- Al₃Ni₂Ru₃Ti₂ (#99), neutral V_Ti (next to 1 Al, 8 Ru and 5 Ti), calculated in a cell of 40 atoms: HSEsol density of states N(E) averaged over approximately E_F ± 0.4 eV 0.291 states/eV per atom
- Zn₈Au₃ (#12): PET-OMat-S (machine-learned potential) incompressibility 92 GPa
- Bi₂AuSr(100) surface (#129), 4.7 Å thin film: DFT-r2SCAN mean nearest-neighbour (NN) spacing 3.009 Å, z_max − z_min of the slab's atomic positions 3.340 Å, shortest interatomic contact 2.805 Å
- AlIn₂ScN₄ (#10): DD-r2SCANH computed largest energy gap near the Fermi level 2.324 eV, computed ε(lowest unoccupied) − ε(highest occupied) 2.324 eV
- Al₅Cu₃NiCo (#99), neutral Al_Co, calculated in a cell of 40 atoms: DFT-r2SCAN average outward breathing displacement of the defect's nearest neighbours 0.111 Å, largest displacement of a host atom 0.131 Å
- Sc4IrCu2In (R-3m): DFT-HSE06 computed E_gap 0.00 eV
- CuNi₂Co(112̄0) surface (#166), 7.4 Å thin film: PET-OMat-S (machine-learned potential) surface energy 2.27 J/m^2
- Zn₃MgSi₂O₈ (#44), neutral Si_Zn (4-fold site), calculated in a cell of 28 atoms: DFT-HSE06 computed largest energy gap near the Fermi level 1.921 eV, computed ε(lowest unoccupied) − ε(highest occupied) 1.918 eV
- AuTi₄SbN₂ (#187): DFT-HSE06 density of states N(E) averaged over approximately E_F ± 0.4 eV 0.546 states/eV per atom
- MnBa₂B₂O₆ (#12): DFT-HSE06 (remark: not the ground state) computed E_gap 4.64 eV
- Mo₆Nb₂Ti (#2): DFT-PBEsol min. optical phonon freq. at Γ (imag. as negative) 133.6 cm^-1
- InAgYCa (#216), neutral Y_Ca, 32-atom simulation cell, with respect to the elemental phases: PET-OMat-S (machine-learned potential) defect formation enthalpy ΔH_f -0.18 eV
- ZnZr₂N (#194), B_N, B doping level: 25%: DFT (LDA) density of states N(E) averaged over approximately E_F ± 0.4 eV 0.659 states/eV per atom
- Sb₂Se₂Te (#12): rev-vdW-DF2 incompressibility 37 GPa
- Bi₂FeBa₃O₉ (#164), neutral V_O (next to 2 Bi), 30-atom simulation cell, with respect to the elemental phases: DFT-HSE06 (remark: doubtful: it includes the strain energy of another functional's geometry) defect formation enthalpy ΔH_f 1.91 eV
- LuWO4 (C2/c): DFT-PBEsol density of states N(E) averaged over approximately E_F ± 0.4 eV 0.471 states/eV per atom
- Pb₃InZr₅ (#193), Sc_Zr (7-fold site), substitution level 1/20: SevenNet-0 (machine-learned potential) ΔE_sub -0.45 eV
- SrLi₂AsH (#63), neutral V_Sr, 40-atom simulation cell, with respect to the elemental phases: DFT (LDA) (remark: doubtful: it includes the strain energy of another functional's geometry) defect formation enthalpy ΔH_f 3.98 eV
- Ba2Y4Se5S (C2/m): SevenNet-l3i5 (machine-learned potential) transverse acoustic velocity v_T in polycrystalline form 2.339 km s⁻¹, Debye temperature (elastic) 258.6 K
- wurtzstannite MnCu₂GeS₄: r2SCAN0 computed largest energy gap near the Fermi level 2.733 eV, computed ε(lowest unoccupied) − ε(highest occupied) 2.733 eV, max. atomic spin moment m_s 4.495 μB [measured: band gap = 1.9 eV, ordered moment = 4.3 μB (for Mn, neutron diffraction)]
- ReMoS₃Se (#8), 2D form, 1 layer thick: r2SCAN+D3(BJ) density of states N(E) averaged over approximately E_F ± 0.2 eV 0.523 states/eV per atom
- NaBeSb (P63/mmc), Se substituting for Sb, 1 in 8: DFT-r2SCAN ΔE_sub -0.14 eV
- Ag₄La₃Ba (#123), neutral V_Ag, 32-atom simulation cell, with respect to the elemental phases: DFT-HSE06 (remark: doubtful: it includes the strain energy of another functional's geometry) defect formation enthalpy ΔH_f 1.04 eV
- SrCa5O6 (C2/m): DFT-r2SCAN formation energy per atom -3.19 eV/atom